crystal & space group & case & method & remark & result & experiment \\
\hline
Zr$_{2}$CN & R3m & - & DFT (PBEsol) & - & formation energy -0.92 eV/atom & - \\
antifluorite magnesium germanide & Fm-3m & at 4.5 GPa & DFT (PBEsol) & - & bulk modulus 70 GPa & Mg2Ge (Fm-3m) at ambient pressure: bulk modulus 54.6 GPa (single crystal, from measured single-crystal elastic constants) \\
niccolite (nickel arsenide) & - & +0.75% uniaxial strain along [0001] & CHGNet 0.3.0 (machine-learned potential) & without LO-TO splitting & highest zone-center phonon 194 cm-1 & - \\
LiBeSb & P4/nmm & - & DFT-LDA & - & elastic Debye temperature 301.1 K & - \\
zinc-blende aluminum phosphide & F-43m & at 1.5 GPa & DFT (PBEsol) & - & electron effective mass 0.31 m_e & - \\
ScAlN$_{2}$ & P-4m2 & +1% biaxial strain in the (001) plane & PBEsol on HSE06 bands+SOC & - & electron mobility at 300 K (normal to the strained plane) 252.4 cm²/(V s); hole mobility at 300 K (mean over directions) 45.81 cm²/(V s); hole mobility at 300 K (in the strained plane, on average) 26.88 cm²/(V s); hole mobility at 300 K (normal to the strained plane) 83.67 cm²/(V s) & - \\
B1 lanthanum phosphide & - & at 8 GPa & PET-OMAD-S (machine-learned potential) & - & volume 24.5 Å³/atom & LaP (Fm-3m) at ambient pressure: volume 27.18 Å³/atom (diffraction) \\
boron nitride (BN) & P-6m2 & at 3 GPa & PBE0 & - & calculated band gap 6.40 eV & BN (P-6m2) at ambient pressure: optical gap 6.04 eV (deep-UV cryogenic micro-photoluminescence of the exciton) \\
HfNbSi$_{2}$ & P4/mmm & - & PW91 & - & density of states within about 0.2 eV of the Fermi level 0.614 states/eV per atom; mean Fermi velocity 4.004 10⁵ m/s & - \\
body-centered cubic lithium & - & -3% biaxial strain in the (001) plane & DFT (PBEsol) & - & resistivity from phonons at 300 K (in the basal plane) 11.38 μΩ cm; resistivity from phonons at 300 K (along c) 10.52 μΩ cm; electron-phonon coupling constant λ 0.465; electrons' mean free path at 300 K 10.97 nm & unstrained Li (Im-3m): resistivity 9.28 μΩ cm (polycrystal, 293 K, handbook value); unstrained Li (bcc, Im-3m): resistivity 8.55 μΩ cm (273 K); unstrained Li (phase not stated): electron–phonon coupling constant 0.25 (point-contact (transport-like) lambda, free-electron model, point-contact spectroscopy) \\
AlB2-type tantalum diboride & - & -1% biaxial strain in the (11-20) plane & DFT (PBEsol) & - & volume 8.9 Å³/atom & unstrained TaB2 (P6/mmm): volume 8.90 Å³/atom (diffraction) \\
marcasite-type osmium diantimonide & - & - & GLLB-SC & - & electron effective mass 0.58 m_e & - \\
K2NiF4-type K$_{2}$MgF$_{4}$ & - & - & SevenNet-l3i5 (machine-learned potential) & - & formation energy -3.18 eV/atom & - \\
Zn$_{3}$CdSe$_{4}$ & P-43m & - & DFT (PBEsol) & - & transverse speed of sound in a polycrystal 2.102 km/s; elastic Debye temperature 244.0 K & - \\
PtCu2 & Immm & - & DFT-LDA & - & volume 12.4 Å³/atom & - \\
HfCd$_{3}$ & I4/mmm & - & RPBE & - & volume 22.2 Å³/atom & - \\